formula	space group	system	theory	remark	result	lab value
Ge2Sb2Se2Te3	Cm, no. 8	(001) biaxial strain, ε_∥ = +4.5%, ε_⊥ = 0	DFT-PBE	-	mean distance to the nearest neighbour 2.700 Å; shortest distance from Ge to its first shell of neighbours 2.556 Å; longest distance from Ge to its first shell of neighbours 3.839 Å	-
Sr3MnTa2O9	P-3m1	-	PBE+U	-	lattice constant a 5.772 Å; lattice constant c 7.117 Å	-
YAl4BN6	P3m1, no. 156	P = 12 GPa	revPBE	-	theoretical smallest direct gap 2.861 eV	-
CuZnO2	P-4m2, no. 115	-	DFT-r2SCAN	-	density of states within about 0.4 eV of the Fermi level 0.475 states/eV per atom; spin polarisation near the Fermi level -80.85 %; largest spin moment on one atom 0.605 μB	-
ZrTiN2	P4/mmm	+1.2% biaxial strain in the (001) plane	PW91	-	density of states within about 0.2 eV of the Fermi level 0.437 states/eV per atom; mean Fermi velocity 7.035 10⁵ m/s	-
SmCrGe	Pnma	-	DFT-PBE	-	volume 21 Å³/atom	-
FeNi	Pm-3m, no. 221	constrained to the FePd lattice	DFT-PBE	-	magnetic moment 1.9 μB/atom	unstrained Fe0.5Ni0.5 (alloy, Fm-3m): saturation moment per atom 1.69 μB (experimental value quoted from Swartzendruber et al.)
zinc blende CdSe	F-43m, no. 216	+1.5% strain applied along the [001] axis	DFT-PBE	without LO-TO splitting	highest zone-center phonon 157 cm-1	unstrained CdSe (zincblende, F-43m): zone-centre TO phonon 169 cm⁻¹ (300 K)
NaLi2F3	P2/m, no. 10	(010) biaxial strain, ε_∥ = +1%, ε_⊥ = 0	HSE06@PBE	-	theoretical band gap 9.7 eV	-
NbPBr	P-6m2, no. 187	-	DFT-PBEsol	-	density of states within about 0.4 eV of the Fermi level 0.683 states/eV per atom	-
ordered Zr0.5Hf0.5O2	I-4m2, no. 119	biaxially strained by +3% in the (001) plane	DFT-PBEsol	-	electron effective mass 0.60 m_e	-
ordered In0.75Ga0.25As0.25Sb0.75	Cm, no. 8	-1.5% strain applied along the [100] axis	PET-OMat-S (machine-learned potential)	-	volume 33 Å³/atom	-
ZnSiSb2	P3m1	-	DFT-PBE	-	lowest optical phonon at the zone centre (negative if imaginary) 40.08 cm⁻¹	-
NbMo	Cmmm, no. 65	-	DFT-PBE	-	volume 17 Å³/atom	-
ordered Zr0.25Ti0.75N	Pm-3m, no. 221	under uniaxial strain of +2% in the [001] direction, other dimensions fixed	DFT-PBEsol	-	mean distance to the nearest neighbour 2.158 Å; shortest distance from Ti to its first shell of neighbours 2.158 Å; longest distance from Ti to its first shell of neighbours 2.201 Å	-
InAuSb2	P3m1	-	DFT-PBE	without LO-TO splitting	highest zone-center phonon 157 cm-1	-
HfV3O8	Pmmm, no. 47	-	PBEsol+U	-	largest spin moment on one atom 1.078 μB	-
YNiSi3	Cmmm, no. 65	-	LAK	doubtful	density of states within about 0.2 eV of the Fermi level 0.244 states/eV per atom	-
In2AlAs3	I-4m2, no. 119	-	PBE+D3(BJ)	-	elastic constant C33 84.01 GPa; elastic constant C44 38.95 GPa	-
CrBr3	-	2D sheet	DFT (LDA)	-	electron affinity 4.8 eV	-
YFeCu	Imma, no. 74	biaxially strained by -1% in the (001) plane	DFT-PBE	-	longest distance from Y to its first shell of neighbours 3.182 Å; strain normal to the (001) plane 1.057 %	-
ferroelectric NaNO2	-	-	HSE06@PBE	-	theoretical band gap 4.4 eV	optical gap 3.14 eV (293.15 K, optical absorption edge)
trigonal K1.5Na0.5CrO4	-	P = 1.5 GPa	DFT-PBEsol	-	theoretical smallest direct gap 2.945 eV	-
Cs2LiVS4	Fddd	+2.4% uniaxial strain along [010], other dimensions held	DFT-PBEsol	-	hole mass (harmonic mean over directions) 2.176 m_e; energy relative to the unstrained cell 0.963 meV/atom; uniaxial stress, positive in tension 0.508 GPa	-